DFT results

tetradymite-type Bi2Se2Te (pressurized to 3 GPa) was studied in HSE06+D3(BJ), where its computed Eg (direct) equals 0.941 eV. In the lab, Bi2Se2Te (alloy, R-3m) at ambient pressure shows a band gap of 0.25 eV (ARPES at 10-80 K).

Within MACE-MPA-0 (machine-learned potential), Ga3AlAs2Sb2 (space group R3m) (uniaxial [1-100] strain of +2%, laterally clamped) (remark: without LO-TO splitting) is found to have a highest Γ-point phonon frequency of 327 cm⁻¹.

PbCl4 (space group I-42m) (at 3 GPa) was studied in r²SCAN+D3(BJ), where its atomic volume equals 25.7 A^3/atom. In experiments on PbCl4 (C2/c) at ambient pressure, the volume is 30.40 Å³/atom (150 K, diffraction).

CuZn2AlTe4 (space group I-42m) was studied in PET-OMat-S (machine-learned potential), where its compression modulus equals 47 GPa.

rhombohedral BN (pressurized to 4.5 GPa) was studied in GFN1-xTB (tight binding), where its computed band gap equals 4.06 eV. As measured, BN (3-layer polytype, R3m) at ambient pressure has an optical gap of 5.95 eV (8 K, micro-photoluminescence).

In2SnTe (space group I-42d) was studied in DFT-r2SCAN, where its atomic volume equals 36.6 A^3/atom.

Within HSE06+D3(BJ), PtSSe (space group P-3m1) (remark: doubtful: it relaxed to a cell whose proportions differ from the given one's by over 8%; without LO-TO splitting) is found to have a highest Γ-point phonon frequency of 350 cm⁻¹.

Within DFT-r2SCAN, Pd2AgZn6 (space group P-62m) is found to have a bulk resistivity at room temperature of 10.5 μΩ·cm.

Within optB88-vdW, Pb2BO3Br (space group P321) is found to have a hole effective mass (harmonic mean over directions) of 1.087 m_0.

Within r²SCAN+rVV10, SnPbMg2SeTe3 (space group Pm) is found to have an atomic volume of 32.9 A^3/atom.

ordered PbSi0.25Ge0.75 (space group P3m1) (-2.25% biaxial strain parallel to (10-10)) was studied in DFT-HSE06, where its computed band gap equals 0.00 eV.

Within HSE06+D3, CaAgSeI (space group R-3m) is found to have a minimum optical phonon frequency ω_min at the Γ point (imaginary modes negative) of 28.85 cm⁻¹.

W2IrPt (space group I4/mmm) was studied in PET-OMat-S (machine-learned potential), where its atomic volume equals 15.3 A^3/atom.

Within SevenNet-0 (machine-learned potential), cubic CdSe (space group F-43m) (ε_[111] = +1.5%, uniaxial) is found to have an atomic volume of 30.1 A^3/atom. In experiments on unstrained CdSe (P63mc), the volume is 28.05 Å³/atom (diffraction).

As2S2Se (space group R-3m) was studied in HSE06+D3, where its atomic volume equals 21.1 A^3/atom.

YPd2Ag4 (space group I4/mmm) was studied in DFT-r2SCAN (remark: without LO-TO splitting), where its highest Γ-point phonon frequency equals 227 cm⁻¹.

Within HSEsol+SOC, InAl4SbAs4 (space group R3m) (+0.5% biaxial strain parallel to (11-20)) is found to have a computed band gap of 1.13 eV.

Within MACE-MPA-0 (machine-learned potential), YHfIr2Al (space group I-4m2) is found to have a heat of formation of -0.87 eV per atom.

Zn7S4Se3 (space group R3m) was studied in Stillinger-Weber (force field), where its atomic volume equals 21.1 A^3/atom.

KAgRbIrH6 (space group F-43m) was studied in DFT-PBEsol, where its minimum optical phonon frequency ω_min at the Γ point (imaginary modes negative) equals -421.9 cm⁻¹, its one-third of the trace of the high-frequency dielectric tensor equals 4.967, its direction-averaged n(0) equals 2.229 and its birefringence Δn (ne − no) equals 0.000.

Within DFT-r2SCAN, LiAg3ZrSe4 (space group P-43m) is found to have an atomic volume of 26.4 A^3/atom.

Ag3CoAl4 (space group P4/mmm) was studied in DFT-HSE06, where its heat of formation equals -0.15 eV per atom.

Cs2NaScH6 (space group Fm-3m) was studied in PET-MAD-S 1.6+D3(BJ) (machine-learned potential), where its GH equals 17.40 GPa, its isotropic Young's modulus in the Voigt–Reuss–Hill (VRH) scheme equals 40.84 GPa, its elastic stiffness c11 equals 37.91 GPa, its elastic stiffness c12 equals 12.34 GPa, its elastic stiffness c44 equals 21.38 GPa and its polycrystalline Poisson's ratio ν (Hill average) equals 0.174.

GaBP2 (space group P3m1) (uniaxial [1-100] strain of +2%, laterally clamped) was studied in DFT-HSE06, where its computed band gap equals 1.04 eV.

ordered Mg0.5Zn0.5O (space group P-4m2) was studied in DFT-r2SCAN, where its cell length a equals 3.239 Å, its lattice parameter c equals 4.503 Å, its crystal density equals 4.277 g cm⁻³, its average nearest-neighbor distance equals 1.967 Å, its minimum first-shell distance around O equals 1.962 Å and its d_max from O to its first coordination shell equals 1.983 Å.

Within DFT-HSE06, Ta2W2MoN5 (space group P3m1) (ε_[0001] = +1.6%, uniaxial) is found to have a computed band gap of 0.00 eV.

Sr2InSi (space group Amm2) was studied in DFT-HSE06, where its heat of formation equals -0.45 eV per atom.

Within HSEsol, TaIrRhNi (space group Pmmm) (lattice fixed to that of HfIrRhNi) is found to have a total magnetic moment per atom of 0.21 μB/atom.

Within DFT (LDA), ordered PdAl0.75Ga0.25 (space group Im-3m) is found to have a DOS near EF (about ±0.4 eV) of 0.318 states/eV per atom.

TiZn2Si (space group P4/mmm) was studied in r²SCAN+D3(BJ)-ATM, where its heat of formation equals -0.35 eV per atom.

Within DFT-r2SCAN, LiTiRhPb (space group F-43m) (pressurized to 5 GPa) is found to have an ε(0) of 32.5.

Within DFT-HSE06, Hg2Zn3SSe4 (space group R3m) is found to have a CBM effective mass of 0.09 m_0.